Computed values

GGA-PBEsol predicts that a sheet of GeSSe (on the lattice of SnSSe) has an average electron effective mass of 0.32 m_0.
GGA-PBEsol gives rhombohedral CdZnTe2 (R3m) a ρ of 5.796 g/cm^3, an average nearest-neighbor distance of 2.676 Å, a lattice constant a of 4.433 Å, a lattice parameter c of 21.87 Å and an average Zn-site bond length (4 nearest neighbors) of 2.667 Å.
GGA-PBEsol gives Y2ScAlN4 (P2/m) a calculated band gap Eg of 0.15 eV.
GGA-PBEsol predicts that rhombohedral ScGaO3 (R3c) (at the lattice parameters of ScAlO3) (remark: doubtful) has an average electron effective mass of 0.61 m_0.
PET-OMat-S+D3(BJ) (machine-learned potential) gives monoclinic In2Al2BAs5 (Cm) ((001) plane strained biaxially by -1%) an elastic strain energy of 1.593 meV atom⁻¹ and a mean in-plane stress (negative in compression) of -1.147 GPa.
GGA-PBEsol predicts that orthorhombic Ti3MoAl8 (Imm2) (uniaxially strained by -1% along [100]) has a calculated band gap Eg of 0.00 eV.
rSCAN predicts that orthorhombic TaNbAs2 (Imm2) ((001) plane strained biaxially by +1%) has an atomic volume of 17.6 Å³ per atom.
GGA-PBE predicts that MgZrOs2C4 (P4mm) has a ρ of 9.197 g/cm^3, an average nearest-neighbor distance of 1.776 Å, a lattice constant a of 3.671 Å, a lattice parameter c of 7.290 Å and a mean distance between the Zr site and its first-shell neighbors of 2.099 Å.
GGA-PBEsol predicts that K6ZnS4 (P63mc) has a calculated Eg (direct) of 2.063 eV.
PBE+D3(BJ) predicts that monoclinic GaNbTe4 (P2/m) has an average Nb-site bond length (6 nearest neighbors) of 2.789 Å.
DFT-LDA predicts that monoclinic HfTiN2 (C2/m) (remark: doubtful: it includes the strain energy of another functional's geometry) has a ΔEf of -2.11 eV per atom.
GGA-PBEsol gives tetragonal SrAsNO2 (P4/mmm) a ρ of 6.059 g/cm^3, an average nearest-neighbor distance of 2.069 Å, a lattice constant a of 3.919 Å, a lattice parameter c of 3.722 Å and an average As-site bond length (6 nearest neighbors) of 1.927 Å.
PBE+D3(BJ) gives rhombohedral AuAlPI (R3m) (at the lattice parameters of AuAlPBr) an average nearest-neighbor distance of 2.577 Å and an average I-site bond length (3 nearest neighbors) of 2.933 Å.
SevenNet-l3i5 (machine-learned potential) gives trigonal LaLuO3 (lanthanum lutetium oxide) (P3m1) a softest optical mode frequency at q = 0 (negative if unstable) of 89.53 cm⁻¹.
rigid-ion Morse (force field) gives rhombohedral MgZnSn2O6 (R3) ((11-20) plane strained biaxially by +3%) an elastic strain energy of 14.58 meV atom⁻¹ and a mean in-plane stress (negative in compression) of 6.162 GPa.
GGA-PBE gives tetragonal TaGa3 (I4/mmm) ((001) plane strained biaxially by -1%) a density of states N(E) averaged over approximately EF ± 0.2 eV of 0.189 states/eV per atom, an elastic strain energy of 2.862 meV atom⁻¹ and a mean in-plane stress (negative in compression) of -3.067 GPa.
LAK predicts that tetragonal Ba2AlTaO6 (barium aluminum tantalate) (P4/mmm) (remark: doubtful) has an average electron effective mass of 0.47 m_0.
optB86b-vdW gives rhombohedral perovskite cesium germanium iodide ((11-20) plane strained biaxially by +0.5%) a directional harmonic mean hole mass ⟨1/mh*⟩⁻¹ of 0.157 m_0.
GGA-PBE gives tetragonal Sr2ScTaO6 (P4/mmm) (sheared by +3.6% between the [110] and [001] axes) an average nearest-neighbor distance of 2.142 Å, a shortest Sr nearest-neighbour distance of 2.711 Å and a longest Sr bond length in the first coordination shell of 3.135 Å.
r2SCAN meta-GGA predicts that zinc-blende CdTe (F-43m) (on the lattice of HgTe) has an isotropic Poisson ratio (VRH) of 0.338, a polycrystalline longitudinal sound velocity of 3.210 km/s, a S-wave velocity of the polycrystalline material of 1.588 km/s and a Debye temperature from elastic constants of 161.5 K. In experiments on unstrained CdTe (F-43m), the Debye temperature is 160.8 K (from elastic constants, limit T to 0 K). In experiments on unstrained CdTe (zincblende, F-43m), the Poisson's ratio is 0.41, the longitudinal speed of sound is 3.35 km/s and the transverse speed of sound is 1.7 km/s (300 K).
MACE-MPA-0 (machine-learned potential) predicts that orthorhombic Ta3NbC4 (Cmmm) (uniaxially strained by -3% along [010]) has an elastic strain energy of 22.71 meV atom⁻¹ and a σ (uniaxial, tension positive) of -22.43 GPa.
DFT-LDA predicts that 4H-Ge (P63/mmc) (+3% biaxial strain in the (0001) plane) has an atomic volume of 22.9 Å³ per atom. Experiment gives unstrained Ge (Fd-3m) a volume of 22.64 Å³/atom (298 K, diffraction).
DFT-LDA predicts that hexagonal SiC (silicon carbide) (P6_3/mmc) has an atomic volume of 8.2 Å³ per atom. When SiC (R3m) is measured, the volume is 10.33 Å³/atom (diffraction).
r2SCAN meta-GGA gives cubic NaScHfTiO6 (F-43m) a calculated Eg (direct) of 1.457 eV.